Simulation summary

HSE06 predicts that CoTiF6 [C2/m] has a sizes of the largest moments within atomic spheres (Co) of 2.67 μB.
HSE06 gives TlAg₃Br₂Cl₆ [C2/m, No. 12] a sizes of the largest moments within atomic spheres (Ag) of 0.32 μB, a sizes of the largest moments within atomic spheres (Br) of 0.25 μB and a sizes of the largest moments within atomic spheres (Cl) of 0.10 μB.
HSE06 predicts that Ca₃Cr₂Ti₃O₁₂ [Ia3̄d, No. 230] has a sizes of the largest moments within atomic spheres (Cr) of 2.47 μB.
HSE06 predicts that AmGe₂VO₇ [C2, No. 5] has a sizes of the largest moments within atomic spheres (Am) of 5.40 μB and a sizes of the largest moments within atomic spheres (V) of 1.54 μB.
HSE06 gives Sr₃Ir₂O₇ [P2/c, No. 13] a sizes of the largest moments within atomic spheres (Ir) of 0.45 μB and a sizes of the largest moments within atomic spheres (O) of 0.10 μB. When Sr3Ir2O7 (Ccce) is measured, the ordered moment is 0.36 μB (for Ir).
HSE06 predicts that La₃MoO₇ [P2₁2₁2₁, No. 19] has a sizes of the largest moments within atomic spheres (Mo) of 0.47 μB.
HSE06 predicts that Tl2MnFeCl6 [C2/m] has a sizes of the largest moments within atomic spheres (Mn) of 4.44 μB and a sizes of the largest moments within atomic spheres (Fe) of 3.56 μB.
HSE06 predicts that Bi2Ga2Cr2O9 [Pbam] has a sizes of the largest moments within atomic spheres (Cr) of 2.42 μB.
HSE06 predicts that Fe2ScF9 [P-3m1] has a sizes of the largest moments within atomic spheres (Fe) of 4.13 μB.
HSE06 gives RbFeOsO₆ [P312, No. 149] a sizes of the largest moments within atomic spheres (Fe) of 3.98 μB.
HSE06 predicts that FrNiBr₃ [P6₃/mmc, No. 194] has a sizes of the largest moments within atomic spheres (Ni) of 1.65 μB.
HSE06 gives AgZn2F6 [C2/m] a sizes of the largest moments within atomic spheres (Ag) of 0.65 μB.
HSE06 gives FeInF₆ [P3̄1c, No. 163] a sizes of the largest moments within atomic spheres (Fe) of 4.15 μB.
HSE06 gives Li2CuPtO4 [P2/m] a sizes of the largest moments within atomic spheres (Cu) of 0.72 μB and a sizes of the largest moments within atomic spheres (O) of 0.14 μB.
HSE06 predicts that C₆H₂₀CuN₁₀ [P1̄, No. 2] has a sizes of the largest moments within atomic spheres (Cu) of 0.69 μB.
HSE06 predicts that Ca₆NiN₅ [P6₃/mcm, No. 193] has a sizes of the largest moments within atomic spheres (Ni) of 0.56 μB.